DFT results

With PBEsol+DMFT, we obtain for TiAs (titanium arsenide) [P-6m2] (biaxially strained by -2% in the (0001) plane) a largest lasting moment of a d shell in the paramagnet of 0.313 μB, a largest instantaneous moment of a d shell of 1.629 μB and a mass enhancement of the quasiparticles of 1.268.

Calculations on zinc-blende magnesium selenide (biaxially strained by -1.2% in the (111) plane) with PBEsol+D3(BJ) yield an energy relative to the unstrained cell of 1.970 meV/atom and a mean in-plane stress, positive in tension of -1.018 GPa.

With HISS, we obtain for FrFeF6 [R-3] a lowest optical phonon at the zone centre (negative if imaginary) of 10.14 cm⁻¹.

Calculations on CdHgZn4Se2Te4 [P2] with PET-OMat-S (machine-learned potential) yield a volume of 26.6 Å³ per atom.

Experimentally, CsSbF6 (R-3) has a volume of 18.62 Å³/atom (diffraction). With HSE, we obtain for CsSbF6 [Fm-3m] a volume of 29.3 Å³ per atom.

Calculations on Y2C (diyttrium carbide) [Cmcm] with GGA-PBEsol yield a density of states within about 0.2 eV of the Fermi level of 0.925 states/eV per atom and an energy relative to the R-3m structure of 89.04 meV/atom.

Calculations on alpha-O [C2/m] (at 1.5 GPa) with sX-LDA yield a volume of 13.0 Å³ per atom.

As measured, unstrained SnS (orthorhombic, Pnma) has a smallest direct gap of 1.3 eV (approximate). Calculations on α-SnS [Pnma] (-0.75% biaxial strain in the (001) plane) with CAM-B3LYP yield a calculated smallest direct gap of 4.296 eV.

With PET-OMAD-S (machine-learned potential), we obtain for Zr3V3N4 [R32] an energy of formation of -1.33 eV per atom.

With PBE0, we obtain for arsenopyrite-type FeAsTe (remark: without LO-TO splitting) a top optical phonon of 350 cm⁻¹.

Calculations on CaLa2Zn [P4/mmm] (biaxially strained by -0.8% in the (100) plane) with HSE yield a calculated band gap of 0.00 eV.

Calculations on V3Co4Zn [R-3m] with r2SCAN+rVV10 yield a density of states within about 0.2 eV of the Fermi level of 0.601 states/eV per atom, a spin polarisation near the Fermi level of 98.73 % and a largest spin moment on one atom of 1.420 μB.